Simulation summary

AsGeK (space group No. 156) / r2SCAN+D3(BJ) / ΔH_f -0.40 eV/atom
Se3Sn2Sr (space group No. 164) / WC / ΔH_f -0.95 eV/atom
ordered In0.6Al0.4P0.4Sb0.6 (space group No. 160) / r2SCAN / ΔH_f -0.29 eV/atom
famatinite Cu3S4Sb / LDA / ΔH_f -0.30 eV/atom; vs lab value: formation enthalpy = -248 kJ/mol (powder, 298 K, EMF)
Ba3SrZn2P2Sb2 (space group Pm) / PBEsol / ΔH_f -0.89 eV/atom
Ti3MoCN (space group Imm2) / rev-vdW-DF2 (remark: doubtful: it includes the strain energy of another functional's geometry) / ΔH_f -0.90 eV/atom
CsCa2TaO5 (space group Immm) / MACE-MPA-0 (machine-learned potential) / ΔH_f -2.90 eV/atom
AsNTi2 (space group No. 160) / RPA@r2SCAN / ΔH_f -1.28 eV/atom
ScZr2N (space group Cmmm) / PBEsol / ΔH_f -0.99 eV/atom
Ba2GeZn (space group No. 160) / r2SCAN / ΔH_f -0.46 eV/atom
AgAlCu2O4 (space group No. 121) / HSE06 / ΔH_f -1.24 eV/atom
Sr2Zn4GaSnGe2 (space group Amm2) / r2SCAN+SOC / ΔH_f -0.42 eV/atom
GeIn2SnSr3 (space group No. 44) / LDA (remark: doubtful: it includes the strain energy of another functional's geometry) / ΔH_f -0.58 eV/atom
CaAl2Te4 (space group I422) / rSCAN (remark: doubtful: it includes the strain energy of another functional's geometry) / ΔH_f -0.91 eV/atom
Ni3PtTi (space group No. 8) / SevenNet-l3i5 (machine-learned potential) / ΔH_f -0.50 eV/atom
C6NbVW4 (space group No. 187) / r2SCAN / ΔH_f -0.22 eV/atom